First-principles data

At the GGA-PBEsol level, SrZrPt2Bi2 [R3m] (+2.25% biaxial strain in the (0001) plane) shows a volume of 25.6 Å³ per atom.
At the GGA-PBEsol level, rock-salt lithium chloride [Fm-3m, No. 225] (remark: doubtful) shows a hole mass (harmonic mean over directions) of 1.109 m_e.
At the DFT-LDA level, HfMoS4 [P-6m2] (remark: doubtful) shows a density of states within about 0.2 eV of the Fermi level of 0.147 states/eV per atom.
According to PET-OMat-S (machine-learned potential), m-zirconium dioxide ((001)-plane biaxial strain: +2%) has a volume of 12.3 Å³ per atom. Experimentally, unstrained ZrO2 (P21/c) has a volume of 11.70 Å³/atom (diffraction).
At the SCAN level, SiO2 [P6222] shows a computed smallest direct gap of 6.307 eV. In the lab, SiO2 (P42/mnm) shows an optical gap of 8.75 eV (single crystal, 290 K, optical absorption threshold).
At the GGA-PBEsol level, Sr3Bi4 [Fdd2] shows a density of 7.371 g/cm³, a mean distance to the nearest neighbour of 3.246 Å, a lattice constant a of 16.15 Å, a lattice constant b of 19.24 Å, a lattice constant c of 6.372 Å and a mean distance from the Bi site to its first shell of neighbours of 3.122 Å.
At the GGA-PBE level, an isolated sheet of GeSSe (in-plane strain: +1.6%, biaxial) (remark: doubtful) shows an ionization potential of 5.99 eV.
According to GGA-PBE, In3Ga5N4As4 [P3m1] has a formation energy of 0.07 eV per atom.
At the PET-OMat-S+D3(BJ) (machine-learned potential) level, 2H-WSe2 [P63/mmc] (+1.2% biaxial strain in the (0001) plane) shows an energy relative to the unstrained cell of 3.859 meV/atom and a mean in-plane stress, positive in tension of 2.546 GPa.
According to GGA-PBEsol, orthorhombic MoW₂O₉ [Cmmm, No. 65] has a computed smallest direct gap of 0.985 eV.
At the DFT-LDA level, GaN (gallium(III) nitride) (+3% (0001) biaxial strain, out-of-plane dimension fixed) shows a hole mass (harmonic mean over directions) of 0.346 m_e, an energy relative to the unstrained cell of 28.27 meV/atom and a mean in-plane stress, positive in tension of 12.61 GPa. In experiments on unstrained GaN (hexagonal, P63mc), the hole mass is 0.8 m_e (300 K).
At the DFT-LDA level, In4Ga2P3As3 [Cm] shows a formation energy of -0.24 eV per atom.
At the GGA-PBE level, trigonal AlGaBN₃ [P3m1, No. 156] shows a hole mass (harmonic mean over directions) of 0.575 m_e.
At the GGA-PBEsol level, cubic AgCoMo₆ [Pm-3, No. 200] ((001)-plane biaxial strain: -0.8%) shows a density of 10.52 g/cm³, a mean distance to the nearest neighbour of 2.461 Å, a shortest distance from Co to its first shell of neighbours of 2.710 Å, a longest distance from Co to its first shell of neighbours of 2.736 Å and a strain normal to the (001) plane of 0.519 %.
At the PET-MAD-S 1.6 (machine-learned potential) level, rock-salt TiN [Fm-3m] shows a volume of 9.5 Å³ per atom. As measured, it has a volume of 9.51 Å³/atom (diffraction).
At the GGA-PBEsol level, an isolated sheet of SnO (stannous oxide) (uniaxial ε = -3% along the shortest lattice translation) shows an ionization potential of 5.48 eV.
According to GGA-PBEsol, monoclinic Cu₂SnS₃ (dicopper tin trisulfide) [Cm, No. 8] (atomic ordering with Cm symmetry) has a volume of 19.6 Å³ per atom. Measurements on Cu2SnS3 (Cc) find a volume of 20.11 Å³/atom (diffraction).
At the GGA-PBEsol level, tetragonal HfZrO₄ (HZO) [P-4m2, No. 115] ((001)-plane biaxial strain: -0.8%) shows a lowest optical phonon at the zone centre (negative if imaginary) of 112.2 cm⁻¹ and a mean electronic relative permittivity of 5.359.
At the MACE-MPA-0 (machine-learned potential) level, Zr2TiNiSi4 [Pm] (-3% biaxial strain in the (100) plane) shows a volume of 15.0 Å³ per atom.
At the PBE+D3(BJ) level, hexagonal ReNbS₄ [P-6m2, No. 187] shows an elastic constant C12 of 63.24 GPa, an elastic constant C13 of -7.69 GPa, an elastic constant C33 of 77.63 GPa, an elastic constant C44 of 16.33 GPa and a Poisson's ratio (Hill average) of 0.235.
According to rev-vdW-DF2, hexagonal ZnGeN₂ (zinc germanium nitride) [P-6m2, No. 187] has a density of states within about 0.2 eV of the Fermi level of 0.359 states/eV per atom and a mean Fermi velocity of 3.210 10⁵ m/s.
According to PBEsol+D3(BJ), rhombohedral InBP₂ [R3m, No. 160] has a formation energy of 0.15 eV per atom.
At the MACE-MPA-0 (machine-learned potential) level, tetragonal Rb₂FBr [P4/mbm, No. 127] (+1% uniaxial strain parallel to [100]) shows an energy relative to the unstrained cell of 0.271 meV/atom and a uniaxial stress, positive in tension of 0.267 GPa.
At the HSE06@PBE level, hexagonal Mo₃WS₈ [P-6m2, No. 187] ((0001)-plane biaxial strain: -2%) shows a computed smallest direct gap of 2.445 eV.
According to DFT-LDA, tetragonal TiZrS₄ [I-4m2, No. 119] has a density of 3.632 g/cm³, a mean distance to the nearest neighbour of 2.408 Å, a lattice constant a of 4.895 Å, a lattice constant c of 10.20 Å and a mean distance from the S site to its 3 nearest neighbours of 2.446 Å.
At the rigid-ion Morse (force field) level, tetragonal GeZr₄O₁₀ [I4/mmm, No. 139] (P = 12 GPa) shows a volume of 10.3 Å³ per atom.
According to GGA-PBE, cubic Ag₂Se (silver(I) selenide) [Fm-3m, No. 225] has a density of 7.310 g/cm³, a mean distance to the nearest neighbour of 2.791 Å, a lattice constant a of 6.446 Å and a mean distance from the Se site to its 8 nearest neighbours of 2.791 Å. Experiment gives Ag2Se (P212121) a density of 8 g/cm³.
At the SevenNet-0 (machine-learned potential) level, Al (aluminum) ((110)-plane biaxial strain: -1.2%) shows a volume of 16.3 Å³ per atom. Experimentally, unstrained Al (Fm-3m) has a volume of 16.41 Å³/atom (diffraction).
According to SevenNet-l3i5 (machine-learned potential), zinc-blende TaN [F-43m] has a formation energy of -0.72 eV per atom. When TaN (hexagonal) is measured, the formation enthalpy is -251 kJ/mol (298 K).
At the GGA-PBE level, YGa2Al3N6 [P3m1] shows a hole mass (harmonic mean over directions) of 0.865 m_e.
At the r2SCAN meta-GGA level, monoclinic Sn₂Si₃O₁₀ [C2, No. 5] shows a volume of 26.0 Å³ per atom.
At the PBE+D3(BJ) level, PbSi4C7 [P-6] shows a density of 4.152 g/cm³, a mean distance to the nearest neighbour of 1.697 Å, a lattice constant a of 5.336 Å, a lattice constant c of 6.547 Å and a mean distance from the Pb site to its 3 nearest neighbours of 2.181 Å.